crystal & symmetry & lab value & theory & remark & result \\
\hline
sodium lutetium sulfide & R-3m & - & PBE+D3 & - & calculated smallest direct gap 3.16 eV \\
Ag1 As1 Se2 & R-3m & Ag1 As1 Se2 (rocksalt (B1), Fm-3m): band gap 0.9 eV & r2SCANh & - & calculated band-gap energy 0.46 eV \\
calcium metaniobate & Pbcn & volume 12.41 Å³/atom (diffraction) & optB86b-vdW & - & volume per atom 12.6 Å^3/atom \\
tetragonal cadmium phosphide & - & formation enthalpy -24 kcal/mol, or -0.208 eV/atom & r2SCAN-L & - & E_form -0.14 eV atom⁻¹ \\
CoSn-type RhPb & - & a = 5.678, c = 4.428 Å (CoSn type, X-ray diffraction) & rVV10 & - & lattice parameter a 5.813 Å; unit cell dimension c 4.563 Å \\
Gd1 In3 & Pm-3m & - & r2SCAN+rVV10 & - & atomization energy per atom 3.60 eV atom⁻¹ \\
sillenite-type Bi12TiO20 & - & a = 10.188 Å (X-ray diffraction) & r2SCAN+rVV10 & - & lattice parameter a 10.138 Å \\
pyrochlore Y2Ti2O7 & Fd-3m & - & PBE+D3 & without LO-TO splitting & maximum zone-center phonon frequency (no LO-TO splitting) 768 cm-1 \\
ferruccite (NaBF4) & Cmcm & - & r2SCANh & - & calculated band-gap energy 10.24 eV \\
CsCl-type YIr & - & volume 19.65 Å³/atom (diffraction) & vdW-DF3-opt2 & - & volume per atom 19.7 Å^3/atom \\
Ca2MgSi2O7 & P-421m & bulk modulus 93.5 GPa (powder, synchrotron X-ray diffraction) & BEEF-vdW & - & B_0 85 GPa \\
rock-salt NaCl & Fm-3m & NaCl (Fm-3m): highest zone-centre phonon 164 cm⁻¹ (film, far-infrared transmission) & PET-OMat, harmonic, on a structure that the potential relaxed and DFT didn't & without LO-TO splitting & maximum zone-center phonon frequency (no LO-TO splitting) 153 cm-1 \\
Cu2 O5 S2 Sc2 Sr3 & I4/mmm & band gap 3.14 eV (undoped) & PBEsol & - & calculated smallest direct gap 1.85 eV \\
CoCO3 & R-3c & - & MS2 & - & spin magnetic moment of Co 2.56 Bohr magnetons \\
Ge3 Lu5 & P6_3/mcm & a = 8.24, c = 6.17 Å (hexagonal) & r2SCAN & - & lattice parameter a 8.240 Å; unit cell dimension c 6.187 Å \\
Nb1 Ni3 & Pmmn & a = 4.25, b = 5.11, c = 4.54 Å (diffraction, on the paper's own axes) & r2SCAN+rVV10 & - & lattice parameter a 4.202 Å; cell length b 5.048 Å; unit cell dimension c 4.499 Å \\